Simulation summary

r2SCAN+rVV10 run on Nb2 O7 Sr3 (#139), wavelength: 633, thickness: 10 finished: least plasma energy over polarisations = 0.77 eV, width of the clear window above the lowest plasmon = 2.47 eV, reflectance at 633 nm = 34 %, plasmonic quality −ε1/ε2 at 633 nm = 0.32, lightness L* = 34, redness a* = 43
r2SCAN meta-GGA run on LaZn5 (P6/mmm) finished: phonon-limited resistivity at 300 K = 31.1 μΩ cm
r2SCAN meta-GGA run on Al1 As1 O4 (#13) finished: volume = 8.8 Å³ per atom; vs expt.: Al1 As1 O4 (P3121): volume = 13.63 Å³/atom (293 K, diffraction)
r2SCAN+rVV10 run on LiBaUN3 (Cmcm) finished: magnetic moment = 0.00 μB per atom
linear response in PBEsol run on S1 Sc1 (#194) finished: electron-phonon coupling λ = 0.37; vs expt.: S1 Sc1 (rocksalt, Fm-3m): electron–phonon coupling constant = 0.61 (ceramic, by McMillan's formula, specific heat with McMillan formula)
r2SCAN meta-GGA run on RbPd2PbBi (Cmcm), no spin finished: formation energy = -0.31 eV per atom
a learned potential, on a structure that the potential relaxed and DFT didn't run on As1 K2 Pd1 (#63) finished: volume by a learned potential, on a structure that it relaxed and DFT didn't = 27.18 Å³ per atom, formation energy by a learned potential, on a structure that it relaxed and DFT didn't = -0.424 eV per atom, energy above rivals by a learned potential, on a structure that it relaxed and DFT didn't = -10 meV per atom
r2SCAN meta-GGA run on La1 Li2 S4 Sb1 (#5) finished: volume = 22.5 Å³ per atom